Ga2AlAs3(11-20) [P3m1] (d_slab = 10.2 Å) was studied in PBE+D4 (remark: doubtful: it includes the strain energy of another functional's geometry), where its surface energy equals 0.9 J/m².

Within vdW-DF, V3S4(0001) [P63/m] (d_slab = 6.4 Å) is found to have a density of states within about 0.2 eV of the Fermi level of 0.775 states/eV per atom.

Se_P (next to 2 P) in HgP4 [P21/c] (1 out of 24) was studied in r2SCAN (remark: doubtful: a label or description may not fit the structure that was computed), where its mean distance from the doped site to its 2 nearest neighbours equals 2.476 Å.

Li2GaAlO4(010) [C2/m] (d_slab = 4.3 Å) was studied in PBEsol, where its electron affinity equals 3.3 eV.

Within LDA, hexagonal CsCdBr3 is found to have a calculated band gap of 2.7 eV. Measurements on it find an optical gap of 4.1 eV (experimental value quoted from earlier work).

Within PW91, ordered Cd0.8Hg0.2Te [R3m] is found to have a hole mass (harmonic mean over directions) of 0.106 m_e.

ordered Cs0.5Rb0.5 [P4/mmm] was studied in PBE, where its density of states within about 0.4 eV of the Fermi level equals 1.022 states/eV per atom.

Cd2Zn2Te3Se [R3m] was studied in LDA, where its electron effective mass equals 0.06 electron masses.

A neutral Ni vacancy in CoNiSi4 [P-1] (36-atom cell, from the pure elements) was studied in PBE (remark: doubtful: it includes the strain energy of another functional's geometry), where its formation energy equals 2.1 eV.

P substituting for S in Al2CS [R3m] (14.3% P) was studied in LDA, where its density of states within about 0.4 eV of the Fermi level equals 0.175 states/eV per atom.

Within PBE, neutral Ge_i in SnSi5Ge6 [Pm] (simulation box of 24 atoms) is found to have a largest shift of a host atom of 0.289 Å.

Ba2N(11-20) [R-3m] (d_slab = 5.9 Å) was studied in LDA, where its work function equals 0.8 eV.